{"formula": "PdCdO₃", "sg": "R3̄", "xc": "r²SCAN", "cell volume per atom [Å³ per atom]": 12.2}
{"formula": "TlLaAg2Te4", "sg": "P4mm", "case": "no spin", "xc": "r²SCAN+rVV10", "cell volume per atom [Å³ per atom]": 28.9}
{"formula": "VCrO₃", "sg": "P2₁/c", "xc": "r²SCAN+U", "cell volume per atom [Å³ per atom]": 9.9}
{"formula": "CuAsF₇", "sg": "Imma", "xc": "r²SCAN+rVV10", "cell volume per atom [Å³ per atom]": 13.0}
{"formula": "Ni₂Cu₃SbO₆", "sg": "C2/m", "xc": "r²SCAN", "cell volume per atom [Å³ per atom]": 11.6}
{"formula": "ZnCs₂Si₂P₄", "sg": "C222", "xc": "r²SCAN+rVV10", "cell volume per atom [Å³ per atom]": 24.1}
{"formula": "UAsS", "sg": "P4/nmm", "measured": "volume = 20.41 Å³/atom (diffraction)", "xc": "PBEsol", "cell volume per atom [Å³ per atom]": 19.1}
{"formula": "CoNa₅O₄F₂", "sg": "P1̄", "xc": "HSE06", "cell volume per atom [Å³ per atom]": 13.2}
{"formula": "Bi₂SnCrCs", "sg": "Pm", "xc": "r²SCAN", "cell volume per atom [Å³ per atom]": 38.0}
{"formula": "trigonal potassium hexafluorogermanate", "measured": "volume = 14.13 Å³/atom (diffraction)", "xc": "r²SCAN", "cell volume per atom [Å³ per atom]": 14.0}
{"formula": "TlCoS2", "sg": "R-3m", "xc": "PBE", "cell volume per atom [Å³ per atom]": 19.2}
{"formula": "hexagonal FeMnP", "sg": "P6̄2m", "xc": "PBE", "cell volume per atom [Å³ per atom]": 11.5}
{"formula": "CoNiO₃", "sg": "R3", "xc": "r²SCAN+rVV10", "cell volume per atom [Å³ per atom]": 8.6}
{"formula": "AlKGe", "sg": "P4/nmm", "xc": "r²SCAN", "cell volume per atom [Å³ per atom]": 25.4}
{"formula": "HgAgTlTeSe", "sg": "Pnma", "xc": "PBEsol", "cell volume per atom [Å³ per atom]": 27.7}
{"formula": "K₂SO₄ (potassium sulfate)", "sg": "P6₃mc", "measured": "K2SO4 (Pnma): volume = 15.36 Å³/atom (200 K, diffraction)", "xc": "PBE", "cell volume per atom [Å³ per atom]": 18.1}